DFT (LDA) gives Ti3Ru (Immm) (-1% biaxial strain in the (001) plane) a density of states N(E) averaged over approximately EF ± 0.2 eV of 1.138 states/eV per atom and a mean carrier speed at the Fermi energy of 2.669 10⁵ m/s. DFT (r2SCAN) gives CaC2-type barium dioxide (uniaxially strained by -1.5% along [110]) an elastic strain energy of 1.854 meV per atom and a σ (uniaxial, tension positive) of -2.212 GPa. DFT (PBEsol) predicts that LiBeP (P4/nmm, no. 129) has a hole conductivity effective mass (directional harmonic mean) of 0.354 m_e. DFT (LDA) predicts that Ba₃BPO₃ (P6₃/mmc, no. 194) has an E_f of -2.60 eV atom⁻¹. DFT (PBEsol) gives Sr₃ZnN₂O (P4/mmm, no. 123) an average volume per atom of 17.9 Å³/atom. DFT (r2SCAN) predicts that Li₅CuO₄ (C2/m, no. 12) (-1.5% (100) biaxial strain) (remark: without LO-TO splitting) has a maximum zone-center phonon frequency (no LO-TO splitting) of 665 cm⁻¹. rMS-RPBEl gives In3AlN3P (P3m1) an E_f of -0.01 eV atom⁻¹. DFT (PBEsol) gives In₃GaPSb₃ (R3m, no. 160) (at 2 GPa) an average volume per atom of 29.6 Å³/atom. DFT (PBEsol) gives YScCu (I4mm, no. 107) a compression modulus of 65 GPa. r2SCAN+SOC gives WRuRhPt (Pmmm, no. 47) a density of states N(E) averaged over approximately EF ± 0.2 eV of 0.749 states/eV per atom and a mean carrier speed at the Fermi energy of 3.842 10⁵ m/s. DFT (PBEsol) predicts that Ti₄MoCu₃ (P4/mmm, no. 123) has an E_f of -0.09 eV atom⁻¹. DFT (r2SCAN) gives NbTa₂W₃ (P4/mmm, no. 123) a calculated density of 16.58 g/cc, a ⟨dNN⟩ of 2.793 angstrom, a cell length a of 3.227 angstrom, a unit-cell edge length c of 9.680 angstrom and a ⟨d⟩ from the Nb site to its 8 NNs of 2.793 angstrom. hybrid DFT (HSE06) predicts that InAl5P6 (C222) has an E_f of -0.66 eV atom⁻¹. r2SCAN+SOC gives Ti2W2N3 (I4/mmm) an average volume per atom of 10.7 Å³/atom. SevenNet-l3i5 (machine-learned potential) predicts that Nb₄C₂PS (P-6m2, no. 187) has an elastic constant C44 of 76.89 GPa, a νH of 0.327, a polycrystalline longitudinal sound velocity of 6.228 km s⁻¹, an aggregate shear-wave velocity VS of 3.156 km s⁻¹ and a Debye temperature (elastic) of 437.6 K. DFT (r2SCAN) predicts that BaMnSO (P2₁/m, no. 11) has a highest zone-center phonon frequency of the computed cell of 633.3 cm⁻¹. DFT (PBEsol) predicts that ZnAlGaSe₃Te (P1, no. 1) has a low-frequency dielectric constant of 10.7. DFT (r2SCAN) predicts that scheelite zirconium orthogermanate (+4.5% (001) biaxial strain) has an average volume per atom of 11.0 Å³/atom. When unstrained ZrGeO4 (I41/a) is measured, the volume is 10.41 Å³/atom (diffraction). PET-MAD-S 1.6 (machine-learned potential) predicts that calcium hexafluoroplumbate(IV) (CaPbF₆) (R-3, no. 148) (remark: without LO-TO splitting) has a maximum zone-center phonon frequency (no LO-TO splitting) of 553 cm⁻¹. HSE06+D3(BJ) gives iodine dioxide fluoride (IO₂F) (Cc, no. 9) (remark: doubtful: it relaxed to a cell whose proportions differ from the given one's by over 8%) an average volume per atom of 15.6 Å³/atom. DFT (r2SCAN) predicts that Cd₄HgS₃Se₂ (Imm2, no. 44) has an average volume per atom of 26.8 Å³/atom. hybrid DFT (HSE06) predicts that ZrAuIn (P6₃mc, no. 186) has a compression modulus of 108 GPa. GFN1-xTB (tight binding) predicts that GeBi₄Te₇ (P-3m1, no. 164) (uniaxially strained by -1.6% along [11-20]) has a lowest optical-branch frequency at the BZ center (negative for an imaginary mode) of -151.9 cm⁻¹. optB86b-vdW predicts that 1T-vanadium(IV) sulfide (strained +1.12% in shear between [11-20] and [0001]) has a density of states N(E) averaged over approximately EF ± 0.2 eV of 0.621 states/eV per atom, a mean carrier speed at the Fermi energy of 2.902 10⁵ m/s, a spin polarization P close to the Fermi level of 6.30 % and a largest single-site spin moment (m_max) of 0.556 μB. DFT (r2SCAN) gives YScCO (P6₃mc, no. 186) (in the unit cell of YAlCO) a low-frequency dielectric constant of 15.9. LDA (VWN) gives CrReFeAl (Pmmm, no. 47) a density of states N(E) averaged over approximately EF ± 0.4 eV of 1.011 states/eV per atom. DFT (PBEsol) predicts that ScBiO₃ (Cc, no. 9) (-1.5% (001) biaxial strain) has a cell length a of 9.680 angstrom, a lattice constant b of 5.696 angstrom, a unit-cell edge length c of 10.07 angstrom, a calculated density of 7.594 g/cc, a ⟨dNN⟩ of 2.102 angstrom and a d_min(Bi–first shell) of 2.199 angstrom. M05 gives WMo3S6Te2 (P3m1) a calculated energy gap of 1.68 eV. r2SCAN+D3(BJ) gives TeBiI (P3m1, no. 156) (remark: doubtful) an orientation-averaged phonon thermal conductivity at 300 K of 2.235 W/mK, a lattice thermal conductivity in the c direction at 300 K of 0.674 W/mK and an orientation-averaged phonon thermal conductivity at 300 K for isotopically pure material of 2.250 W/mK. Experimentally, it has a thermal conductivity of 1 W/(m K) (polycrystal, 300 K, less the electrons' part, laser flash with Dulong-Petit heat capacity). M08-HX gives sodium magnesium orthophosphate (NaMgPO₄) (I-4, no. 82) (at 20 GPa) a calculated energy gap of 10.03 eV. hybrid DFT (HSE06) gives Na₂LiNbS₄ (P-42m, no. 111) an effective mass of electrons of 1.74 m_e. hybrid DFT (HSE06) predicts that LaNiZnGa₂ (I-4m2, no. 119) has a lowest optical-branch frequency at the BZ center (negative for an imaginary mode) of 28.06 cm⁻¹.